First-principles data

HSE06@PBE gives cubic ZrBaO3 (Pm-3m) (relaxed at 8 GPa from Pm-3m) a calculated band-gap energy of 5.1 eV. When ZrBaO3 (Pm-3m) at ambient pressure is measured, the band gap is 5.02 eV (powder, diffuse reflectance).

DFT-PBE gives YMnB3C (Pbam) an a of 5.765 angstrom, a lattice parameter b of 10.97 angstrom and a cell parameter along the c axis of 3.492 angstrom.

DFT-PBE predicts that monoclinic In2AsAlN4 (Pm) has a D_calc of 5.496 g/cm³, an average nearest-neighbor distance ⟨dNN⟩ of 1.962 angstrom, an a of 5.462 angstrom, a lattice parameter b of 3.328 angstrom, a cell parameter along the c axis of 6.460 angstrom and a conventional unit cell angle β of 94.15 degrees.

GLLB-SC predicts that Zn3S2Se (P3m1) (+2.4% biaxial strain in the (11-20) plane) has a harmonic mean of the directional hole effective masses of 0.384 m0.

DFT (LDA) predicts that Sb2Se2Te (R-3m) (+2% biaxial strain in the (0001) plane) has a volume per atom of 27 Å³ per atom. Measurements on unstrained Sb2Se2Te (R3m) find a volume of 28.79 Å³/atom (diffraction).

rev-vdW-DF2 gives hexagonal MoPF (P-6m2) a ΔHf of -0.6 eV per atom.

DFT-HSE06 predicts that a two-dimensional (2D) nanosheet of GeBiSbTe4 (remark: doubtful) has an ionization energy of 5.2 eV.

SevenNet-l3i5 (machine-learned potential) gives orthorhombic Cu2BrI (Pmc2_1) a G_Hill of 10.78 GPa and a polycrystalline Young's modulus (Hill) of 29.58 GPa.

DFT-PBEsol gives rhombohedral InCdScO4 (R3m) (remark: doubtful) a mean high-frequency relative permittivity of 4.997 and a static refractive index n(0) averaged over directions of 2.236.

HSE06@PBE predicts that trigonal AlGaN2 (P3m1) (under biaxial strain of -1% in the (11-20) plane) has a calculated min. direct gap of 4.307 eV.

mBJ gives cubic NbAgO3 a harmonic mean of the directional hole effective masses of 1.496 m0.

DFT-PBE predicts that monoclinic Ta2LuY5O14 (C2/m) (in the unit cell of LaY5Ta2O14) has a calculated min. direct gap of 3.567 eV.

PET-OMAD-S (machine-learned potential) gives D022 InPd3 (input structure: variant 2 in space group I4/mmm) a bulk modulus K of 161 GPa.

DFT-PBEsol gives orthorhombic GaIn4P5 (Imm2) (uniaxial strain ε = +1.5% along [001]) a calculated band-gap energy of 0.6 eV. As measured, unstrained Ga0.2In0.8P (alloy, F-43m) has a band gap of 1.54 eV (single crystal, 300 K, direct, absorption).

PET-OMat-S (machine-learned potential) gives hexagonal TiSiC2 (P6_3mc) (uniaxial strain ε = +3% along [0001]) a volume per atom of 12 Å³ per atom.

DFT-PBE gives hexagonal NbTaC2 (P-6m2) a ΔHf of -0.6 eV per atom.

DFT-PBE gives NdTiO2S (P4/mmm) a ΔHf of -2.5 eV per atom.

DFT (LDA) gives CsCl-type AlIr an a of 2.978 angstrom, a D_calc of 13.78 g/cm³, an average nearest-neighbor distance ⟨dNN⟩ of 2.579 angstrom, a shortest Ir nearest-neighbour distance of 2.579 angstrom and a maximum first-shell bond length around iridium of 2.579 angstrom. Measurements on AlIr (Pm-3m) find a = 2.983 Å (powder) and a density of 13.709 g/cm³ (X-ray).

DFT-PBEsol predicts that Y3NiAlS7 (P63) (spins alternating (0001) planes) has a calculated min. direct gap of 0.746 eV.

rSCAN predicts that rhombohedral Li2ReCl6 (R-3) (remark: not the ground state) has a calculated band-gap energy of 1.7 eV.

WC predicts that hcp La (P63/mmc) (started as hcp) has a DOS near EF (about ±0.2 eV) of 1.850 states/eV per atom and an average band velocity magnitude at EF of 3.552 10⁵ m/s.

DFT-PBE gives CdSnSeTe (Ima2) a ΔHf of -0.3 eV per atom.

PBE+D3(BJ) gives rhombohedral Mg5S4Te (R3m) a harmonic mean of the directional hole effective masses of 0.449 m0.

DFT-PBEsol gives monoclinic Li4Sb3Br3 (Cm) a volume per atom of 28 Å³ per atom.

DFT (LDA) gives orthorhombic Ti3TaSi4 (Pmmm) (under biaxial strain of +0.8% in the (001) plane) a volume per atom of 14 Å³ per atom.

PET-MAD-S 1.6 (machine-learned potential) gives InAl2P3 (P3m1) a volume per atom of 22 Å³ per atom.

r²SCAN+rVV10 gives monoclinic GaInNAs (Pm) (uniaxial strain ε = +0.5% along [010]) a DOS near EF (about ±0.2 eV) of 0.085 states/eV per atom.

revPBE gives PbAlS2F (P4/mmm) (remark: doubtful) a harmonic mean of the directional hole effective masses of 0.771 m0.

HSEsol gives trigonal Hg2MgS2Se (P3m1) a calculated band-gap energy of 0.7 eV.

PET-OMat-S (machine-learned potential) predicts that monoclinic NiPdIr2Ge4 (Pm) (remark: without LO-TO splitting) has a top zone-centre optical mode of 260 1/cm.

SevenNet-l3i5+D3(BJ) (machine-learned potential) gives vacancy-ordered double perovskite PtCs2I6 (under biaxial strain of +1.2% in the (001) plane) a volume per atom of 41 Å³ per atom. In the lab, unstrained PtCs2I6 (Fm-3m) shows a volume of 40.73 Å³/atom (diffraction).

DFT-PBEsol gives tetragonal GeSi3 (P-4m2) (+3.6% biaxial (100) strain at constant perpendicular cell length) an average nearest-neighbor distance ⟨dNN⟩ of 2.415 angstrom, a shortest Ge nearest-neighbour distance of 2.434 angstrom and a maximum first-shell bond length around germanium of 2.464 angstrom.